{"compound": "Zn₃Hg₂S₅", "space_group": "R3m, No. 160", "method": "PET-OMAD-S (machine-learned potential)", "shear modulus (Hill average) [GPa]": 24.48, "Young's modulus (Hill average) [GPa]": 65.46, "elastic constant C11 [GPa]": 95.21, "elastic constant C12 [GPa]": 50.36, "elastic constant C13 [GPa]": 46.70, "elastic constant C33 [GPa]": 128.9}
{"compound": "AuAg₂Pt₃Mg₆Ba₃", "space_group": "Fmm2, No. 42", "method": "r2SCAN+SOC", "remark": "doubtful: the average over energy may be far from the value at the Fermi level itself, and can even change the other way", "density of states within about 0.4 eV of the Fermi level [states/eV per atom]": 0.421}
{"compound": "GaHg₂CsTe₄", "space_group": "I222, No. 23", "method": "r²SCAN", "energy of formation [eV/atom]": -0.53}
{"compound": "thortveitite-type Sc₂Si₂O₇", "method": "LAK", "mean electron mass [m_e]": 1.98}
{"compound": "AlIn₃N₂As₂", "space_group": "Pmm2, No. 25", "method": "OFR2", "energy of formation [eV/atom]": -0.18}
{"compound": "CClN", "space_group": "I4mm, No. 107", "system": "at 1.5 GPa", "method": "HSE06+D3", "lattice constant a [Å]": 4.738, "lattice constant c [Å]": 5.549, "density [g/cm³]": 1.639, "mean distance to the nearest neighbour [Å]": 1.304, "shortest distance from C to its first shell of neighbours [Å]": 1.156, "longest distance from C to its first shell of neighbours [Å]": 1.156}
{"compound": "Au₄Ti", "space_group": "I4/m, No. 87", "system": "+2% equibiaxial strain in (001)", "method": "r2SCAN+rVV10+SOC", "energy relative to the unstrained cell [meV/atom]": 3.949, "mean in-plane stress, positive in tension [GPa]": 1.863}
{"compound": "GaPtCo₂Ge", "space_group": "Amm2, No. 38", "system": "at 6 GPa", "method": "r²SCAN", "density of states within about 0.4 eV of the Fermi level [states/eV per atom]": 0.616, "largest spin moment on one atom [μB]": 1.777}
{"compound": "Ni₄BPb", "space_group": "P4/mmm, No. 123", "method": "HSE06", "elastic constant C33 [GPa]": 229.4, "elastic constant C44 [GPa]": 15.83, "Poisson's ratio (Hill average)": 0.390, "longitudinal speed of sound in a polycrystal [km/s]": 4.532, "transverse speed of sound in a polycrystal [km/s]": 1.927, "elastic Debye temperature [K]": 277.5}
{"compound": "FeAu2In", "space_group": "Pmmm", "system": "+3% uniaxial strain along [100], other dimensions held", "method": "r²SCAN", "net moment [μB/atom]": 0.00}
{"compound": "RhCoCl₆", "space_group": "R3̄, No. 148", "system": "at 6 GPa", "method": "PBEsol", "remark": "doubtful: the gap is so narrow that the bands may be crossed or inverted", "calculated smallest direct gap [eV]": 0.106}
{"compound": "Mn₂CaCs₂Te₄", "space_group": "C2/m, No. 12", "system": "+0.8% equibiaxial strain in (010)", "method": "HSE06", "calculated band gap [eV]": 2.82}
{"compound": "BiZnAsO₅", "space_group": "P1̄, No. 2", "method": "HSE06", "volume [Å³/atom]": 13.6}
{"compound": "PtAgCsF₆", "space_group": "P312, No. 149", "system": "in the RbAgPtF₆ lattice", "method": "HSE06", "calculated smallest direct gap [eV]": 4.065}
{"compound": "TlY₂RbSe₄", "space_group": "P6̄m2, No. 187", "system": "+1% equibiaxial strain in (112̄0)", "method": "PBEsol", "remark": "doubtful", "mean electron mass [m_e]": 0.66}
{"compound": "InCuTe₂", "space_group": "Pmn2₁, No. 31", "system": "+3% equibiaxial strain in (001)", "measured": "unstrained InCuTe2 (I-42d): volume = 29.33 Å³/atom (diffraction)", "method": "HISS", "volume [Å³/atom]": 31.0}
{"compound": "GaAlRe₂Si₂", "space_group": "I4̄m2, No. 119", "method": "PBEsol", "energy relative to the P4mm order [meV/atom]": 4.648}
{"compound": "AlInCu₂Se₄", "space_group": "Aem2, No. 39", "method": "TASK", "calculated band gap [eV]": 0.35}
{"compound": "Mn₃V₆TiZr₂", "space_group": "Immm, No. 71", "system": "ε_[001] = -0.5%, uniaxial", "method": "HSE06", "calculated band gap [eV]": 0.00}
{"compound": "Co₃Cr₅", "space_group": "Cmmm, No. 65", "method": "rVV10", "remark": "doubtful", "net moment [μB/atom]": 0.19}
{"compound": "H4SnNCl3", "space_group": "R3", "method": "rev-vdW-DF2", "shear modulus (Hill average) [GPa]": 5.12, "Young's modulus (Hill average) [GPa]": 13.87, "elastic constant C11 [GPa]": 26.55, "elastic constant C12 [GPa]": 19.64, "elastic constant C13 [GPa]": 11.66}
{"compound": "InAgIrMg", "space_group": "P4̄2m, No. 111", "method": "MS-PBEl", "remark": "doubtful: it includes the strain energy of another functional's geometry", "energy relative to the F-43m order [meV/atom]": -6.838}
{"compound": "Sr2HfIrO6", "space_group": "C2/m", "system": "at 10 GPa", "method": "r²SCAN", "lattice constant a [Å]": 9.672, "lattice constant b [Å]": 5.556, "lattice constant c [Å]": 5.658, "density [g/cm³]": 8.630, "mean distance to the nearest neighbour [Å]": 2.086, "mean distance from the Ir site to its 6 nearest neighbours [Å]": 1.979}
{"compound": "PtRuW₂", "space_group": "P4/mmm, No. 123", "system": "in the W₂RuNi lattice", "method": "SCAN", "mean Fermi velocity [10⁵ m/s]": 7.584}
{"compound": "ZrTaSiGe", "space_group": "Pmmm", "method": "r²SCAN", "density of states within about 0.2 eV of the Fermi level [states/eV per atom]": 0.468, "mean Fermi velocity [10⁵ m/s]": 6.253}
{"compound": "C₁₈H₄F₄N₄S₄", "space_group": "P1̄, No. 2", "system": "at 1.5 GPa", "method": "HISS", "calculated smallest direct gap [eV]": 2.492, "hole mass (harmonic mean over directions) [m_e]": 1.500}
{"compound": "In₂PdRh", "space_group": "Pm3̄m, No. 221", "method": "MACE-MPA-0 (machine-learned potential)", "volume [Å³/atom]": 17.4}
{"compound": "AuAgB₂S₄", "space_group": "I4̄, No. 82", "method": "r2SCAN+D3(BJ)", "remark": "doubtful: it includes the strain energy of another functional's geometry", "energy of formation [eV/atom]": -0.30}
{"compound": "CoSr₂B₂O₆", "space_group": "C2/m, No. 12", "method": "OFR2", "largest spin moment on one atom [μB]": 2.643}
{"compound": "W₅Ti", "space_group": "C2/m, No. 12", "method": "LDA", "density of states within about 0.2 eV of the Fermi level [states/eV per atom]": 0.421}
{"compound": "Hf₂Ru₂C₃", "space_group": "C2/m, No. 12", "method": "r²SCAN", "lattice constant a [Å]": 10.62, "lattice constant b [Å]": 3.230, "lattice constant c [Å]": 5.339, "density [g/cm³]": 11.37, "mean distance to the nearest neighbour [Å]": 2.108, "β of the conventional cell [°]": 108.4}
{"compound": "SnTiVN4", "space_group": "Cmc21", "method": "r²SCAN", "energy of formation [eV/atom]": -0.67}